First-principles data

With PBE, we obtain for Ta4Ru2C3N3 (space group P-62m) (+3% biaxial strain in the (10-10) plane) an atomic volume of 11 Å³/atom. Calculations on Cd1 Hg1 S4 Zn2 (space group #8) ((100) biaxial strain, ε = -1%) with PBEsol yield an atomic volume of 22 Å³/atom. With PET-OMat-S (machine-learned potential), we obtain for Fe3 Sn2 V3 (space group #187) (uniaxial strain ∥ [0001]: +4.5%) an atomic volume of 15 Å³/atom. Calculations on Al3 Cu1 Ni1 Ru1 (space group #38) with LDA yield an atomic volume of 12 Å³/atom. Measurements on NaF (Fm-3m) find a volume of 12.44 Å³/atom (303 K, diffraction). Calculations on rock-salt NaF (space group Fm-3m) with RPBE yield an atomic volume of 14 Å³/atom. Experimentally, unstrained WSe2 (P63/mmc) has a volume of 20.26 Å³/atom (diffraction). Calculations on 2H-WSe2 (space group #194) ((0001) biaxial strain, ε = -2.4%) with PBE+D3(BJ) yield an atomic volume of 19 Å³/atom. With PBE, we obtain for Al2 Cu1 Ta1 (space group #139) an atomic volume of 16 Å³/atom. With PET-MAD-S 1.6 (machine-learned potential), we obtain for In1 N3 Sc2 (space group #12) ((001) biaxial strain, ε = +2.4%) an atomic volume of 12 Å³/atom. Calculations on Mo2 Nb1 Ta1 (space group #10) (uniaxial strain ∥ [100]: +2.4%) with PET-MAD-S 1.6 (machine-learned potential) yield an atomic volume of 17 Å³/atom. Calculations on Mo1 W2 (space group #164) ((0001) biaxial strain, ε = -1.5%) with PET-MAD-S 1.6 (machine-learned potential) yield an atomic volume of 16 Å³/atom. Calculations on W2MoGeSi5 (space group Cm) (-0.75% biaxial strain in the (001) plane) with PET-OMAD-S (machine-learned potential) yield an atomic volume of 13 Å³/atom. Calculations on CsTaS3 (space group P63mc) (-1% biaxial strain in the (0001) plane) with PBEsol yield an atomic volume of 26 Å³/atom. When Si3N4 (P63/m) at ambient pressure is measured, the volume is 10.39 Å³/atom (200 K, diffraction). Calculations on γ-Si3N4 (space group #227) (under 4 GPa pressure) with PET-MAD-S 1.6 (machine-learned potential) yield an atomic volume of 8 Å³/atom. Experimentally, ZrSiO4 (I41/amd) has a volume of 10.99 Å³/atom (diffraction). With r²SCAN, we obtain for ZrSiO4 (space group F-43m) an atomic volume of 23 Å³/atom. With r²SCAN, we obtain for As1 Ga3 O12 P2 (space group #5) an atomic volume of 13 Å³/atom. With GFN1-xTB (tight binding), we obtain for Al1 Ga1 In2 N4 (space group #4) an atomic volume of 15 Å³/atom. With PET-OMAD-S (machine-learned potential), we obtain for Zn2Hg2Se3Te (space group Pm) (-2.4% uniaxial strain along [100]) an atomic volume of 27 Å³/atom. With rigid-ion Morse (force field), we obtain for Ba2 O6 Sn1 Ti1 (space group #123) ((001) biaxial strain, ε = +2.4%) an atomic volume of 14 Å³/atom. Calculations on Ge1 Si1 V1 Zr1 (space group #25) ((001) biaxial strain, ε = -2.4%) with PBEsol yield an atomic volume of 16 Å³/atom. With PBE, we obtain for InBP2 (space group R3m) an atomic volume of 19 Å³/atom. Calculations on LaSiGeTaO8 (space group I-4m2) (+0.75% biaxial strain in the (100) plane) with PBEsol yield an atomic volume of 12 Å³/atom. Experiment gives unstrained SnTe (Fm-3m) a volume of 31.45 Å³/atom (diffraction). With PBEsol, we obtain for rock salt SnTe (space group #225) ((001) biaxial strain, ε = -3%) an atomic volume of 29 Å³/atom. Calculations on C3 Nb2 Ta1 (space group #38) with PBEsol yield an atomic volume of 11 Å³/atom. Calculations on Nb1 S5 Se3 W3 (space group #6) ((001) biaxial strain, ε = +2.25%) with PBE+D3(BJ) yield an atomic volume of 19 Å³/atom.